Computed values

At the r2SCANh level, rhombohedral NbCd$_{16}$Bi$_8$Sb$_7$O$_{48}$ [R3] shows a net moment of 0.00 μB/atom.
At the r²SCAN level, monoclinic GaInTe [P2$_1$/m] shows a net moment of 0.00 μB/atom.
At the r2SCAN+rVV10 level, tetragonal Nb$_3$B$_2$ [P4/mbm] shows a net moment of 0.00 μB/atom.
At the r2SCANh level, cubic Zn$_7$AgY$_{16}$S$_{32}$ [P$\bar{4}$3m] shows a net moment of 0.00 μB/atom.
According to r2SCAN+rVV10, Ta3S4 [P63/m] has a net moment of 0.00 μB/atom.
At the r2SCAN+rVV10 level, Cu2MgSiTe3S [Cm] shows a net moment of 0.00 μB/atom.
At the HSEsol level, orthorhombic Nb$_2$SrO$_4$ [Pbcm] shows a net moment of 0.00 μB/atom.
According to r²SCAN, cubic AgRhBaH$_6$ [F$\bar{4}$3m] has a net moment of 0.00 μB/atom.
At the r2SCAN+rVV10 level, TaNiB2 [Pnma] shows a net moment of 0.00 μB/atom.
According to r²SCAN, Na4TiO4 [Cmcm] has a net moment of 0.00 μB/atom.
At the r²SCAN level, LaPd4Au2 [I4/mmm] shows a net moment of 0.00 μB/atom.
At the r2SCAN+rVV10 level, cubic TaTl$_3$Se$_4$ [I$\bar{4}$3m] shows a net moment of 0.00 μB/atom.
According to r²SCAN, Ba7Mo4O19 [C2/m] has a net moment of 0.00 μB/atom.
At the r²SCAN level, Hf4N3 [R-3m] (remark: the magnetic order is undecided) shows a net moment of 0.09 μB/atom.
At the LDA level, triclinic CoZr$_{48}$Si$_{15}$ [P1] shows a net moment of 0.00 μB/atom.
According to r2SCAN+rVV10, BiMnO3 [C2/c] has a net moment of 0.80 μB/atom. In experiments on BiMnO3 (C2/c), the saturation moment per atom is 0.784 μB (monoclinic distorted perovskite, magnetization).
At the HSE06 level, BaPb(BO3)2 [R-3] shows a net moment of 0.00 μB/atom.
According to r²SCAN, orthorhombic GaNi$_3$Mn [Immm] has a net moment of 0.96 μB/atom.
At the r2SCAN+rVV10 level, rhombohedral In$_2$Sc$_2$N [R$\bar{3}$m] shows a net moment of 0.00 μB/atom.
At the r²SCAN level, monoclinic LaCs$_3$F$_6$ [P2$_1$/c] shows a net moment of 0.00 μB/atom.
At the r2SCAN0 level, Ag8Bi7ScF32 [I4/mmm] shows a net moment of 0.00 μB/atom.
At the r²SCAN level, monoclinic Mo$_3$Lu$_2$O$_{12}$ [C2/c] shows a net moment of 0.00 μB/atom.
At the r2SCANh level, trigonal GaSc$_{18}$Y$_8$N$_{27}$ [P3m1] shows a net moment of 0.00 μB/atom.
At the r2SCAN+rVV10 level, Ag16Sn7IrTe8S16 [Fmm2] shows a net moment of 0.00 μB/atom.
According to r²SCAN, tetragonal ZnNi$_4$La$_2$Si$_3$ [P$\bar{4}$m2] has a net moment of 0.00 μB/atom.
According to HSEsol, tetragonal Sn$_8$Be$_7$CaSb$_{16}$ [I$\bar{4}$] has a net moment of 0.00 μB/atom.
At the r²SCAN level, orthorhombic Ga$_9$Os$_2$Lu$_3$ [Immm] shows a net moment of 0.00 μB/atom.
According to r²SCAN, Fe2CoGa [F-43m] has a net moment of 1.60 μB/atom. Experimentally, Fe2CoGa (L2_1, Fm-3m) has a saturation moment per atom of 1.27 μB.
At the r²SCAN level, hexagonal InRhGd [P$\bar{6}$2m] (remark: the magnetic order is undecided) shows a net moment of 0.00 μB/atom.
At the optB86b-vdW level, trigonal CdSb$_4$Te$_7$ [P$\bar{3}$m1] shows a net moment of 0.00 μB/atom.
According to r2SCAN+rVV10, Ga4Se3 [Pnnm] has a net moment of 0.00 μB/atom.
According to r²SCAN, monoclinic LaP$_2$ [Cc] has a net moment of 0.00 μB/atom.